Simulation summary

Formula & Symmetry & Case & Method & Volume [Å³/atom] & measured \\
\hline
Fe14CoPd & I4/mmm & - & MACE-MPA-0 (machine-learned potential) & 12.1 & - \\
Pt2Ni3Pb4 & P3m1 & -2.25% biaxial strain parallel to (0001) & r2SCAN+SOC & 18.4 & - \\
ZnSnBi2 & Pmmn & +1% uniaxial strain along [001] & PBEsol & 26.6 & - \\
C10H8Br2Fe & P21 & P = 4 GPa & HSE06+D3(BJ) & 9.5 & C10H8Br2Fe (P21) at ambient pressure: volume 11.53 Å³/atom (100 K, diffraction) \\
TiNi4Au & F-43m & P = 7.5 GPa & optB88-vdW & 12.1 & - \\
Ba3SrZr2S4Te4 & Amm2 & - & SevenNet-l3i5 (machine-learned potential) & 31.4 & - \\
Pb4CdTe5 & C2/m & P = 6 GPa & PBEsol & 29.0 & - \\
BaCuPS4 & I-4 & +4.5% biaxial strain parallel to (001) & PET-OMAD-S (machine-learned potential) & 25.5 & - \\
BaLaS2H & P4/nmm & - & PBEsol & 24.8 & - \\
CO2 & Pa-3 & P = 2 GPa & r2SCAN+D4 & 12.1 & CO2 (Pa-3) at ambient pressure: volume 14.82 Å³/atom (150 K, diffraction) \\
MnFe2Pt2Ni5 & P4mm & ε_[001] = -2.4%, uniaxial & PET-OMat-S (machine-learned potential) & 12.3 & - \\
ZnGa2Se4 & Fd-3m & - & CHGNet 0.3.0 (machine-learned potential) & 22.3 & - \\
Y5Ge3 & P63/mcm & P = 1.5 GPa & r²SCAN & 24.7 & - \\
Sr4PBiS & I4mm & P = 3 GPa & r²SCAN & 32.9 & - \\
Al & Pm-3n & - & OFR2 & 16.3 & Al (Fm-3m): volume 16.41 Å³/atom (diffraction) \\
Ba2UCuS6 & Fm-3m & - & r²SCAN & 24.1 & - \\
NbVO4 & Pmc21 & - & HSEsol & 12.0 & - \\
BaPdO3 & P63/mmc & - & PBEsol & 14.5 & - \\
rock-salt GaTe & Fm-3m & - & PET-MAD-S 1.6 (machine-learned potential) & 25.2 & GaTe (C2/m): volume 29.94 Å³/atom (diffraction) \\
HP1-SiS2 & - & - & vdW-DF-C09 & 22.0 & SiS2 (I-42d): volume 21.34 Å³/atom (diffraction) \\
Cs2Te5 & C2/m & - & PET-OMAD-S (machine-learned potential) & 39.7 & - \\
C8H10N2 & P21/c & - & CHGNet 0.3.0+D3(BJ) (machine-learned potential) & 8.6 & volume 9.35 Å³/atom (295 K, diffraction) \\
NaAlSi & P4/nmm & +2% biaxial strain parallel to (001) & PBEsol+D3(BJ) & 20.1 & unstrained NaAlSi (P4/nmm): volume 21.03 Å³/atom (diffraction) \\
TiW2NiSi4 & Pm & ε_[010] = -1.2%, uniaxial & HSE06 & 13.5 & - \\